Calculated properties

[PET-OMAD-S (machine-learned potential)] zinc-blende CdS (space group F-43m): cell volume per atom = 25 Å3/atom [experimental value: volume = 24.81 Å³/atom (diffraction)]
[PBE] NbTaYLaO8 (space group P2), under biaxial strain of +1.5% in the (001) plane: cell volume per atom = 14 Å3/atom
[LDA] Co6WTa (space group P-6m2): cell volume per atom = 11 Å3/atom
[PET-OMat-S (machine-learned potential)] Pd4Y3 (space group R-3): cell volume per atom = 21 Å3/atom
[MACE-MPA-0 (machine-learned potential)] rutile SnO2, under biaxial strain of +2% in the (001) plane: cell volume per atom = 13 Å3/atom [experimental value: unstrained SnO2 (P42/mnm): volume = 11.91 Å³/atom (diffraction)]
[PBEsol] ordered Hf0.5Ti0.5O (space group R-3m): cell volume per atom = 10 Å3/atom
[PBEsol] ordered Hf0.5Zr0.5Se2 (space group I-4m2), ε_[001] = +3%, uniaxial: cell volume per atom = 26 Å3/atom
[PBE] InAl3N4 (space group Cm): cell volume per atom = 12 Å3/atom
[GFN1-xTB (tight binding)] ordered Sn0.25Si0.25Ge0.5 (space group P3m1), ε_[11-20] = -1.5%, uniaxial: cell volume per atom = 26 Å3/atom
[GFN1-xTB (tight binding)] Si5CGe4 (space group Imm2), +0.5% biaxial strain in the (001) plane: cell volume per atom = 20 Å3/atom
[PBE] cubic AlLaO3 (space group Pm-3m): cell volume per atom = 11 Å3/atom [experimental value: volume = 11.08 Å³/atom (diffraction)]
[MACE-MPA-0 (machine-learned potential)] Ru3NbO8 (space group R-3), ε_[1-100] = -3.6%, uniaxial: cell volume per atom = 10 Å3/atom